First-principles data

According to LDA (VWN), alpha-PbO2-type SnO2 (Pbcn) (+0.8% biaxial strain in the (001) plane) has a theoretical band gap of 1.19 eV. In experiments on SnO2 (Pbcn), the band gap is 3.74 eV (film, optical transmission). According to LDA, Zr4AuIn (P2/m) has a density of states within about 0.4 eV of the Fermi level of 0.965 states/eV per atom. According to PBEsol, CMoN5Ta5 (P3m1, no. 156) has a density of states within about 0.4 eV of the Fermi level of 0.241 states/eV per atom, a shear modulus (Hill average) of 232.4 GPa, a Young's modulus (Hill average) of 571.7 GPa, an elastic constant C11 of 649.5 GPa, an elastic constant C12 of 203.8 GPa and an elastic constant C13 of 162.5 GPa. At the PBEsol level, CdNbPd2 (P4/mmm, no. 123) shows a lowest optical phonon at the zone centre (negative if imaginary) of 100.8 cm⁻¹. According to HSE06, CrF6Sb (R-3, no. 148) (remark: doubtful: it relaxed to a cell whose proportions differ from the given one's by over 8%; without LO-TO splitting) has a highest zone-center phonon frequency of 597 cm-1. According to HSE06, CuKSe (Cmcm, no. 63) has a lowest optical phonon at the zone centre (negative if imaginary) of 34.26 cm⁻¹. According to rVV10, ordered GaSe0.75S0.25 (P6_3mc, no. 186) ((0001) plane strained biaxially by +2.4%) has an energy relative to the unstrained cell of 8.743 meV/atom and a mean in-plane stress, positive in tension of 2.227 GPa. At the PET-OMat-S (machine-learned potential) level, half-Heusler CuMgSb (F-43m, no. 216) shows a lowest optical phonon at the zone centre (negative if imaginary) of 156.3 cm⁻¹.